{"formula": "monoclinic Ti2CoRhBi2", "sg": "Pm", "xc": "r2SCAN", "mean atomic volume [Å^3/atom]": 19.0}
{"formula": "monoclinic Rb3K2BaBr6", "sg": "C2/m", "xc": "r2SCAN+rVV10", "mean atomic volume [Å^3/atom]": 38.4}
{"formula": "Ba2Ni5Ge4", "sg": "C2/m", "xc": "r2SCAN", "mean atomic volume [Å^3/atom]": 19.1}
{"formula": "orthorhombic Ca2Pd4Al3", "sg": "Cmce", "xc": "r2SCAN", "mean atomic volume [Å^3/atom]": 18.0}
{"formula": "monoclinic Rh6PdPt", "sg": "C2/m", "xc": "r2SCAN", "mean atomic volume [Å^3/atom]": 14.1}
{"formula": "rhombohedral BaSrNH", "sg": "R3m", "xc": "r2SCAN", "mean atomic volume [Å^3/atom]": 21.8}
{"formula": "rhombohedral Rb2HgPaCl6", "sg": "R3", "xc": "r2SCAN+rVV10", "mean atomic volume [Å^3/atom]": 39.2}
{"formula": "SrCaZn2", "sg": "Fm-3m", "xc": "r2SCAN", "mean atomic volume [Å^3/atom]": 26.9}
{"formula": "tetragonal Cs3Nb2OCl10", "sg": "I4/mmm", "xc": "r2SCAN+rVV10", "mean atomic volume [Å^3/atom]": 30.3}
{"formula": "monoclinic NaYMnWO6", "sg": "P21", "xc": "r2SCAN+U", "mean atomic volume [Å^3/atom]": 11.9}
{"formula": "Pb2InNpBr8", "sg": "P2/m", "xc": "r2SCAN+U", "mean atomic volume [Å^3/atom]": 38.2}
{"formula": "monoclinic Sc6PdP2S3", "sg": "C2/m", "xc": "r2SCAN", "mean atomic volume [Å^3/atom]": 18.5}
{"formula": "triclinic Ta2Nb4W", "sg": "P-1", "xc": "r2SCAN", "mean atomic volume [Å^3/atom]": 17.6}
{"formula": "rhombohedral C12H24N3O12Tb", "sg": "R3", "xc": "r2SCAN+rVV10", "mean atomic volume [Å^3/atom]": 8.4}
{"formula": "monoclinic Ba4AuI2Cl", "sg": "P2/m", "xc": "r2SCAN+rVV10", "mean atomic volume [Å^3/atom]": 39.0}
{"formula": "tetragonal Sc2Cu2Ga", "sg": "P4/mbm", "xc": "r2SCAN", "mean atomic volume [Å^3/atom]": 16.8}
{"formula": "monoclinic La3Ge4Si2", "sg": "C2/m", "xc": "r2SCAN", "mean atomic volume [Å^3/atom]": 23.3}
{"formula": "monoclinic Fr2Cd2O3", "sg": "C2/m", "xc": "r2SCAN", "mean atomic volume [Å^3/atom]": 22.6}
{"formula": "monoclinic LaTa(PO4)2(SO4)", "sg": "Cc", "xc": "r2SCAN", "mean atomic volume [Å^3/atom]": 15.8}
{"formula": "Ti4TaBi", "sg": "P-1", "xc": "r2SCAN", "mean atomic volume [Å^3/atom]": 18.9}
{"formula": "tetragonal Mg3MnPd12", "sg": "P4/mmm", "xc": "r2SCAN", "mean atomic volume [Å^3/atom]": 15.1}
{"formula": "rhombohedral Ba4N2Cl", "sg": "R-3m", "xc": "r2SCAN+rVV10", "mean atomic volume [Å^3/atom]": 30.5}
{"formula": "cubic Cs4NaHg3F12", "sg": "Im-3m", "xc": "r2SCAN", "mean atomic volume [Å^3/atom]": 18.8}
{"formula": "monoclinic C4H7Cl3O", "sg": "P21/c", "xc": "r2SCAN+rVV10", "mean atomic volume [Å^3/atom]": 12.3, "experiment": "volume = 13.40 Å³/atom (150 K, diffraction)"}